DFT results

With DFT (r2SCAN), we obtain for pyrochlore dysprosium stannate an average volume per atom of 12.7 Å^3/atom.

With DFT (r2SCAN), we obtain for the (023) surface of Ti3O3N2 (Cmcm) a γ_surf of 1.05 J m-2.

With DFT (r2SCAN), we obtain for Ni3As2 (Ibam) a r2SCAN London penetration depth λL in the clean limit, including any SOC correction of 56 nm, a clean-limit coherence length (r2SCAN, with any SOC correction) of 2215 nm, a λ⟨ω²⟩ (r2SCAN, with any SOC correction) of 145 meV² and an ω_log of 17.0 meV.

With DFT (r2SCAN), we obtain for ZrTaSb (Pnma) a formation enthalpy of -0.51 eV atom⁻¹.

With DFT (r2SCAN), we obtain for AgSbSe (Pmn21) a ρ_calc of 6.76 g/cm3, a decomposition energy (negative if stable) of 98 meV atom⁻¹, an E_coh of 2.71 eV atom⁻¹ and a DOS at the Fermi level of 0.33 per eV per atom.

With DFT (r2SCAN), we obtain for monoclinic ordered MgSnAs₀.₅P₁.₅ (#5) (gap: own, wavelength: 1550, thickness: 500) a calculated blueshift of the optical absorption onset from the electronic band gap of 0.10 eV, a calculated Kane energy at the minimum direct band gap of 3.66 eV, a refractive index at a wavelength of 1550 nm of 2.89 and a birefringence (λ = 1550 nm) of 0.042.

Calculations on tetragonal Ag₂InBS₄ (#82) with r2SCAN+rVV10 yield a B0 of 76 GPa.

Calculations on tetragonal Ba₂OTe (#129) with HSE06 with spin-orbit coupling where it matters, averaged at 300 K, over all directions yield an average effective mass of holes with the HSE06 hybrid functional of 0.82 m_0.

With Boltzmann equation in r2SCAN, we obtain for fergusonite lutetium niobate a fraction of the phonon thermal conductivity carried by interband tunneling at 300 K (r2SCAN BTE) of 8.41 %, a κL,max/κL,min at 300 K (r2SCAN, BTE) of 1.37, a lattice thermal conductivity along the least conductive direction at 300 K (BTE, r2SCAN) of 4.04 W m⁻¹ K⁻¹, an average frequency-normalised phonon linewidth at 300 K (Boltzmann transport, r2SCAN) of 2.54 % and a mean phonon thermal conductivity at 300 K calculated with the r2SCAN functional of 5 W m⁻¹ K⁻¹.

Calculations on tetragonal Gd₃AlO (#127) with DFT (r2SCAN) yield a formation enthalpy of -1.43 eV atom⁻¹.

With r2SCAN, from the elastic constants, we obtain for cubic ordered AlSb₀.₁₂₅As₀.₈₇₅ (#216) a longitudinal elastic wave velocity of the polycrystalline aggregate of 5.85 km s⁻¹, a vt (polycrystal) of 3.37 km s⁻¹ and a Debye temperature θD calculated from elastic constants of 385 K.

With r2SCANh, we obtain for BiGaO3 (Pcca) an optical dielectric constant of 4.53, a lowest optical phonon frequency at Γ of 17 cm^-1 and a maximum phonon frequency ω_max at Γ (with NAC) of 758 cm^-1.

Calculations on triclinic Mn₃Cr(PO₄)₄ (#2) with r2SCAN+U yield an average volume per atom of 11.1 Å^3/atom.

With r2SCAN, with a whole hole, we obtain for beta-chromium phosphate a X-ray absorption cross section at the first maximum of the oxygen K edge in the full-core-hole approximation of 0.496 Mb, an O K-edge first-peak energy with a full core hole of 532.78 eV, a position of the first maximum in the first derivative of the full-core-hole O K-edge XAS spectrum of 531.8 eV and an energy of the strongest O K-edge peak (full core hole) of 537.0 eV.

With DFT (r2SCAN), we obtain for tetragonal LaFeRhSi₂ (#129) (no spin) an average volume per atom of 17.0 Å^3/atom.

With hybrid DFT (HSE06), we obtain for tetragonal AgCd₂InSe₄ (#121) a min[E_CB2(k) − E_CB1(k)] for k near the CBM (HSE06, up to 5 eV) of 2.37 eV.

With DFT (r2SCAN), we obtain for orthorhombic RePt₂ (#71) a ρ_calc of 21.50 g/cm3, a decomposition energy (negative if stable) of 51 meV atom⁻¹, an E_coh of 6.34 eV atom⁻¹ and a DOS at the Fermi level of 0.58 per eV per atom.

With DFT (r2SCAN), we obtain for Hf6C5N (C2/m) a B0 of 253 GPa.

With DFT (r2SCAN), we obtain for rhombohedral Ca₂Rh₃Ga (#166) a formation enthalpy of -0.64 eV atom⁻¹.

Calculations on rhombohedral Ba₂LuBiO₆ (#148) with r2SCANh, of the electrons alone, at long wavelengths yield a refractive index anisotropy (Δn) of 0.010 and a refractive index of 2.063.

With r2SCAN+U, with HSE06's ε∞, we obtain for triclinic Gd₂Mo₄O₁₅ (#2) a maximum phonon frequency ω_max at Γ (with NAC) of 1026 cm^-1 and a refractive index for light polarised along the slowest principal axis of 1.95.

Measurements on MgTi2O5 (Cmcm) find a volume of 11.37 Å³/atom (diffraction). With DFT (r2SCAN), we obtain for karrooite (MgTi2O5) (Cmcm) an average volume per atom of 11.3 Å^3/atom.

Calculations on orthorhombic MgV₃O₇ (#62) with Boltzmann equation in the hybrid HSE06 (remark: without scattering by spins) yield an average lattice thermal conductivity at 300 K (HSE06) of 2.61 W m⁻¹ K⁻¹.

Calculations on triclinic Ca₃Mg₅Si₈O₂₄ (#1) with hybrid DFT (HSE06) yield an average volume per atom of 11.0 Å^3/atom.

Calculations on the (21-31) surface of Fe12As5 (R32) with r2SCAN+rVV10 yield a γ_surf of 1.50 J m-2.

With DFT (r2SCAN), we obtain for tetragonal lithium scandate(101) surface (#141) a γ_surf of 1.05 J m-2.

Calculations on rhombohedral Ag₃BiMg₂O₆ (#167) (wavelength: 589) with HSE06 with independent particles, at long wavelengths yield a static refractive index (HSE06, independent-particle approximation) of 2.16 and a static-limit birefringence Δn(0) at the HSE06 independent-particle level of 0.098.

With HSEsol, we obtain for monoclinic Sc₂GeTe₄ (#12) a net magnetic moment μ of 0.00 μB/atom.

With r2SCAN+rVV10, we obtain for tetragonal Na₈Cd(301) surface (#139) a γ_surf of 0.30 J m-2.

Calculations on monoclinic ordered MgSiAs₁.₅P₀.₅ (#5) with DFT (r2SCAN) yield a net magnetic moment μ of 0.00 μB/atom.

Calculations on triclinic TiICl₂ (#2) with r2SCAN+U+rVV10 (remark: the magnetic order is undecided) yield a net magnetic moment μ of 0.25 μB/atom.

With DFT (r2SCAN), we obtain for rhombohedral Fe₄Co₃ (#166) a ρ_calc of 8.33 g/cm3, a decomposition energy (negative if stable) of 89 meV atom⁻¹, an E_coh of 4.80 eV atom⁻¹ and a DOS at the Fermi level of 0.47 per eV per atom.